Computed values

Within BLYP, tetragonal HfZr2Nb2N5 in I4mm (at 5 GPa) is found to have a N(E) within ~0.2 eV of EF of 0.381 states/eV per atom.

Within MACE-MPA-0 (machine-learned potential), tetragonal InAlPSb in P-4m2 is found to have a minimum optical phonon frequency ω_min at the Γ point (imaginary modes negative) of 53.62 1/cm.

trigonal Cd3SeTe2 in P-3m1 was studied in PBEsol, where its V/N equals 25 Å3/atom.

Within SevenNet-l3i5 (machine-learned potential), Heusler MoCo2Si is found to have a V/N of 12 Å3/atom.

Within revPBE, rhombohedral BaSnTe2 in R-3m is found to have a V/N of 40 Å3/atom.

Within LDA (VWN), hexagonal Sc5Pb3 in P6_3/mcm is found to have a N(E) within ~0.4 eV of EF of 0.805 states/eV per atom.

Within r2SCAN, cubic cobalt monogermanide (at 4 GPa) is found to have a V/N of 12 Å3/atom.

Within PBEsol, monoclinic LiBiZr2O6 in C2/m is found to have a V/N of 14 Å3/atom.

Within SevenNet-l3i5 (machine-learned potential), hexagonal Ta2NbP3 in P-62m is found to have a minimum optical phonon frequency ω_min at the Γ point (imaginary modes negative) of 110.1 1/cm.

rhombohedral InGaS3 in R-3 (-1.5% uniaxial strain along [0001]) was studied in r2SCAN+D3(BJ), where its energy difference ΔE with respect to the unstrained lattice equals 1.686 meV per atom and its σ_uniaxial (tensile > 0) equals -1.797 GPa.

Within r2SCAN, Pb3Ge2 in R-3m is found to have a N(E) within ~0.2 eV of EF of 0.494 states/eV per atom.

Within vdW-DF-cx, HfTiN2 in P4/mmm is found to have a V/N of 11 Å3/atom.

tetragonal FePtNi6 in P4/mmm was studied in PBEsol, where its V/N equals 11 Å3/atom.

Within PBE+U, RbCoSnF7 in Cmcm is found to have a net magnetic moment μ of 0.0 μB/atom.

cubic VNiP in F-43m (+1.2% shear strain between [001] and [110]) was studied in LDA, where its theoretical band gap equals 0.0 eV.

Within PBEsol, monoclinic HfTa4C5 (tetratantalum hafnium pentacarbide) in C2/m is found to have a V/N of 11 Å3/atom.

Within LDA, trigonal PbSi3C2Ge2 in P3m1 is found to have a N(E) within ~0.2 eV of EF of 0.179 states/eV per atom.

Within PBEsol, MnP-type NiSi in Pnma is found to have a N(E) within ~0.2 eV of EF of 0.256 states/eV per atom.

orthorhombic Ca2SrTi3O9 in Amm2 was studied in PBEsol, where its theoretical band gap equals 2.1 eV.

monoclinic K3Na3Au6As4 in Cm was studied in PBEsol, where its formation energy from the elements equals -0.4 eV/atom.

Within PBEsol, tetragonal AgNaO in P4/mmm (remark: doubtful) is found to have a N(E) within ~0.2 eV of EF of 0.100 states/eV per atom.

tetragonal KCuMoN2 in P-4m2 (-0.5% uniaxial strain along [100]) was studied in SevenNet-l3i5 (machine-learned potential), where its V/N equals 17 Å3/atom.

orthorhombic YZr2Ni3Al3 in Imm2 (+2.4% biaxial strain in the (001) plane) was studied in PBE, where its first-shell Ni bond distance (max.) equals 2.836 Å and its out-of-plane strain ε⊥ for the (001) orientation equals -2.133 %.

Within PET-OMat-S (machine-learned potential), TiWCo6 in P4/mmm (+1.5% biaxial strain in the (001) plane) is found to have a V/N of 12 Å3/atom.

VS2 in P-3m1 was studied in r2SCAN+rVV10, where its V/N equals 17 Å3/atom.

rhombohedral Ru4Pb3Si in R3 was studied in PET-OMat-S (machine-learned potential) (remark: without LO-TO splitting), where its highest-frequency Γ mode without LO–TO splitting equals 369 1/cm.

Within PET-OMat-S (machine-learned potential), orthorhombic ZrSSe in Imma is found to have a formation energy from the elements of -1.4 eV/atom.

Within optB88-vdW, CuAu-I-type Ga2SbAs is found to have a V/N of 27 Å3/atom.

Within PBE, orthorhombic BaCoSb in Pnma is found to have a highest spin moment of any atom of 1.430 μ_B.

wurtzite boron nitride (at 2 GPa) was studied in LDA, where its V/N equals 6 Å3/atom. As measured, BN (F-43m) at ambient pressure has a volume of 5.91 Å³/atom (diffraction).

Within MACE-MPA-0+D3(BJ) (machine-learned potential), orthorhombic BeCd2HgS4 in Pmm2 is found to have a GH of 19.73 GPa and a modulus of elasticity (Hill average) of 53.44 GPa.

tetragonal Co3Ag in I4/mmm (no spin) was studied in PBE, where its theoretical band gap equals 0.0 eV.